Calculated properties

At the r²SCAN level, W4HfCN4 (R3m) shows a volume of 10.7 Å³ per atom.
According to r2SCAN+SOC, hexagonal cobalt(II) telluride (No. 194) has a volume of 17.3 Å³ per atom.
According to PBEsol, KSrZrNbO6 (P4/nmm) (+2.25% biaxial strain in the (001) plane) has a volume of 13.9 Å³ per atom.
At the PBE level, tetragonal TiY₂Ge₂ (No. 127) shows a volume of 21.9 Å³ per atom.
According to PET-OMat-S (machine-learned potential), Ru5Cu2Al7 (P4/mmm) (+0.8% biaxial strain in the (001) plane) has a volume of 13.6 Å³ per atom.
At the SevenNet-0 (machine-learned potential) level, trigonal GeSi₃O₈ (No. 143) shows a volume of 16.7 Å³ per atom.
According to PBEsol, B2 AlRh (No. 221) has a volume of 13.3 Å³ per atom.
Experimentally, CaBr2 (Pnnm) has a volume of 32.74 Å³/atom (diffraction). According to r²SCAN, CaCl2-type calcium bromide (No. 58) has a volume of 33.1 Å³ per atom.
At the PET-MAD-S 1.6 (machine-learned potential) level, rhombohedral Mo₆AgS₈ (No. 148) (uniaxial strain ε = -0.75% along [1-100]) shows a volume of 18.6 Å³ per atom.
At the PET-OMAD-S (machine-learned potential) level, PbZr3O4F6 (Fm-3m) shows a volume of 11.5 Å³ per atom.
In experiments on Nb (Im-3m), the volume is 18.56 Å³/atom (diffraction). At the GFN1-xTB (tight binding) level, omega-Nb (P6/mmm) shows a volume of 19.8 Å³ per atom.
At the PET-OMat-S (machine-learned potential) level, trigonal Cd₂Mn₂SeTe₃ (No. 156) shows a volume of 25.5 Å³ per atom.
According to PBE, tetragonal Mg₂CdZnO₄ (No. 123) (at a pressure of 6 GPa) has a volume of 10.8 Å³ per atom.
According to MACE-MPA-0 (machine-learned potential), cubic MnCoPb (No. 216) has a volume of 20.2 Å³ per atom.
According to LDA, In4SbAs3 (P-43m) has a volume of 29.1 Å³ per atom.
As measured, CuGaO2 (R-3m) has a volume of 11.32 Å³/atom (diffraction). At the PBEsol level, CuGaO2 (R3m) shows a volume of 11.8 Å³ per atom.
As measured, unstrained SrSe (Fm-3m) has a volume of 30.23 Å³/atom (diffraction). At the PBEsol level, rock-salt SrSe (Fm-3m) (+1.2% uniaxial strain along [001]) shows a volume of 30.0 Å³ per atom.
According to PBEsol, trigonal In₃Al₃N₄Sb₂ (No. 156) has a volume of 17.7 Å³ per atom.
According to PBE, Hf3Mo3C2N4 (P3m1) has a volume of 11.3 Å³ per atom.
At the SevenNet-l3i5 (machine-learned potential) level, Cd3MgSn2O8 (Pm) (+2% biaxial strain in the (100) plane) shows a volume of 13.1 Å³ per atom.
According to r²SCAN, Ta5MoN6 (P-6m2) (+1.2% biaxial strain in the (0001) plane) has a volume of 10.9 Å³ per atom.
In the lab, unstrained LaAs (Fm-3m) shows a volume of 29.09 Å³/atom (diffraction). According to PBE, rocksalt lanthanum arsenide (biaxially strained by -2.4% in the (001) plane) has a volume of 28.5 Å³ per atom.
According to rigid-ion Morse (force field), orthorhombic ZrTi₃O₈ (No. 71) (biaxially strained by -1% in the (001) plane) has a volume of 10.9 Å³ per atom.
Measurements on Ni (Fm-3m) find a volume of 10.94 Å³/atom (diffraction). At the MEAM (force field) level, Ni (Fm-3m) shows a volume of 10.9 Å³ per atom.